Simulation summary

tungsten diselenide (WSe2), nanosheet, parallel-stacked bilayer, Se on top of Se | HSE06@PBE (remark: doubtful: the step to a band edge, which was taken from another method's bands, may not hold here) | calculated energy band gap: 2.00 eV
Zn4TeSSe2 (No. 156), 1/1 superlattice | rev-vdW-DF2 | harmonic average of the effective mass of holes over crystal directions: 0.236 m₀
Mg2CaSb2 (No. 164) | r2SCAN | V/N: 28.5 Å³ per atom; vs measured: volume = 28.51 Å³/atom (diffraction)
GaAlIn2O6 (No. 164), 2/2 superlattice | MACE-MPA-0+D3(BJ) (machine-learned potential) | Voigt–Reuss–Hill shear modulus: 78.72 GPa | E_Hill: 205.4 GPa | Poisson's ratio from the Hill-averaged bulk and shear moduli: 0.305 | aggregate compressional wave velocity VP: 6.758 km s⁻¹ | speed of sound (shear waves, polycrystal): 3.581 km s⁻¹ | Debye temperature from elastic wave velocities: 529.1 K
ZnCd2N2 (No. 139) | SevenNet-l3i5 (machine-learned potential) | V/N: 15.3 Å³ per atom
sodium germanate (Na2GeO3) (No. 36) | LDA | density ρ: 3.494 g cm⁻³ | average distance from each atom to its closest neighbor: 1.908 Å | a: 10.74 Å | unit cell dimension b: 6.154 Å | length of lattice vector c: 4.793 Å | mean interatomic distance between germanium and its 4 nearest neighbouring atoms: 1.765 Å; vs measured: density = 3.31 g/cm³ (295 K), a = 10.85, b = 6.21, c = 4.91 Å (diffraction, on the paper's own axes)
Co2GeSi (Pmn21) | rSCAN | net magnetization: 0.26 Bohr magnetons per atom
Ti2PI (No. 187) | PBE | elastic stiffness c33: 170.3 GPa | elastic stiffness c44: 62.97 GPa | frequency of the highest optical mode at Γ in the computed cell: 343.1 cm^-1 | Poisson's ratio from the Hill-averaged bulk and shear moduli: 0.238 | aggregate compressional wave velocity VP: 5.239 km s⁻¹ | speed of sound (shear waves, polycrystal): 3.073 km s⁻¹
titanium diselenide (TiSe2), nanosheet, 2L, θ = 180°, Se atop Ti | MS2 | work function φ: 5.42 eV
ordered GaTe0.5Se0.5, nanosheet, double layer, 180° relative rotation, Te facing a hollow of the other layer | PBE+D3(BJ) | bilayer binding energy: 0.305 J/m^2
lead chloride (PbCl2), nanosheet | LDA | conduction band minimum below the vacuum level: 4.35 eV
NiPtPdTiSi4 (No. 6), 2/2 superlattice | PBE | density ρ: 7.391 g cm⁻³ | average distance from each atom to its closest neighbor: 2.442 Å | a: 5.710 Å | unit cell dimension b: 3.216 Å | length of lattice vector c: 12.74 Å | β (conventional cell): 90.88 deg
Sb2Se2Te, nanosheet, 2L, θ = 180°, Se atop Te | LDA | bilayer binding energy: 0.277 J/m^2
ordered Zr0.5Hf0.5O2 (No. 65) | PBEsol | calculated energy band gap: 3.52 eV
Mo (Im-3m) | PBE | density of electronic states g(E) within roughly 0.4 eV on either side of the Fermi level: 0.663 states/eV per atom | intraband plasma frequency ωp (isotropic average): 8.538 eV | bulk resistivity × MFP, directional mean: 6.096 10⁻¹⁶ Ω m²; vs measured: plasma energy = 7.46 eV (by Drude fit to optical constants); Mo (Im-3m): product of resistivity and mean free path = 6.2 10⁻¹⁶ Ω m² (film, 295 K, by Fuchs' model, Fuchs-Sondheimer fit of resistivity against thickness)
K4Cl2IBr (P2/c), 2 + 2 superlattice | LDA | density ρ: 2.818 g cm⁻³ | average distance from each atom to its closest neighbor: 3.080 Å | a: 7.794 Å | unit cell dimension b: 8.967 Å | length of lattice vector c: 7.763 Å | β (conventional cell): 109.4 deg
AsSbSe2Te, nanosheet, 2L, θ = 180°, Se atop As | HSE06@PBE (remark: doubtful) | conduction band minimum below the vacuum level: 4.55 eV
Zn2AuAgCo4 (No. 11), 2/2 superlattice | LDA | heat of formation: 0.19 eV atom⁻¹
PbTaS2 (No. 194) | RPBE (remark: doubtful: it includes the strain energy of another functional's geometry) | heat of formation: -0.75 eV atom⁻¹
FeCoPtNi (R3m) | EAM (force field) | bulk elastic modulus: 174 GPa
MnP-type palladium monogermanide (No. 62) | PET-OMat-S (machine-learned potential) | heat of formation: -0.45 eV atom⁻¹
Sn2Pb2S2TeSe (No. 6), 1/1 superlattice | r2SCAN | calculated energy band gap: 0.33 eV
indium monotelluride (InTe), nanosheet, double layer, 180° relative rotation, Te facing a hollow of the other layer | PBE+D3(BJ) | conduction band minimum below the vacuum level: 4.03 eV
TaSTe, sheet, two layers, parallel, S over Ta | PW91 | density of electronic states g(E) within roughly 0.2 eV on either side of the Fermi level: 0.752 states/eV per atom
platinum diarsenide (PtAs2) (No. 15) | PBEsol | Debye temperature from elastic wave velocities: 286.3 K; vs measured: PtAs2 (Pa-3): Debye temperature = 325 K (approximate)
CeYCu2Zn2P4 (Pm), 1 + 1 superlattice | PBE | density of electronic states g(E) within roughly 0.4 eV on either side of the Fermi level: 0.494 states/eV per atom | spin polarization near EF: 72.61 % | largest atomic spin magnetic moment: 0.767 Bohr magnetons
ordered AlSe0.5S0.5, nanosheet | r²SCAN+D4 (remark: doubtful: it includes the strain energy of another functional's geometry) | heat of formation: -0.89 eV atom⁻¹
Y2Te2Se, nanosheet | revPBE+D3(BJ)-ATM | VBM depth below vacuum: 5.59 eV
ordered In0.5Ga0.5Se, nanosheet, 2L, θ = 180°, Se atop In | LDA | calculated smallest valence-to-conduction band gap at the same k-point: 0.969 eV
ScInSTe2, nanosheet, double layer, 180° relative rotation, S over a deeper Te site | PBE (remark: doubtful) | VBM depth below vacuum: 4.87 eV
Cd3Zn3S2Se2Te2 (No. 6), 1/1 superlattice | revPBE | calculated energy band gap: 0.60 eV
Mg3CdSe2S2 (No. 6), 2/2 superlattice | PET-MAD-S 1.6+D3(BJ) (machine-learned potential) | V/N: 24.7 Å³ per atom